Calculated properties

- V₃CuN [Pm-3m, #221], constrained to the Co₃CuN lattice: HSE06 calculated band gap 0.00 eV
- ordered Sn₀.₄Si₀.₆ [Imma, #74], constrained to the Ge₂Si₃ lattice: LAK density of states within about 0.2 eV of the Fermi level 0.030 states/eV per atom
- Hf2Mn4Al3 [P-3m1], no spin: LDA density of states within about 0.4 eV of the Fermi level 1.253 states/eV per atom
- TiS₂ [Pa-3, #205]: GFN1-xTB (tight binding) transverse speed of sound in a polycrystal 4.100 km/s, elastic Debye temperature 530.8 K [experiment: TiS2 (P-3m1): Debye temperature 234 K (powder, calorimetric, from T^3 term, counting one atom per formula unit, low-temperature heat capacity)]
- wurtzite-stannite Ag₂HgSnSe₄, -2% axial strain in the [001] direction: r2SCAN lattice constant a 8.525 Å, lattice constant b 7.560 Å, lattice constant c 6.961 Å, density 6.299 g/cm³, mean distance to the nearest neighbour 2.587 Å, shortest distance from Hg to its first shell of neighbours 2.650 Å [experiment: Ag2HgSnSe4 (Pmn21): a = 8.461, b = 7.34, c = 6.99 Å (diffraction, on the paper's own axes); unstrained Ag2HgSnSe4 (orthorhombic, Pmn21): density 6.523 g/cm³ (calculated from X-ray data)]
- ordered Cd₀.₂₅Mg₀.₇₅S₀.₆₂₅Te₀.₃₇₅ [P3m1, #156]: PET-MAD-S 1.6 (machine-learned potential) bulk modulus 48 GPa
- BaSrScBiO₆ [R3, #146]: HSE06 calculated smallest direct gap 3.759 eV
- Ge6S3Se2Te [Cm], +2.4% biaxial strain in the (001) plane, other dimensions held: HSE06 calculated smallest direct gap 0.621 eV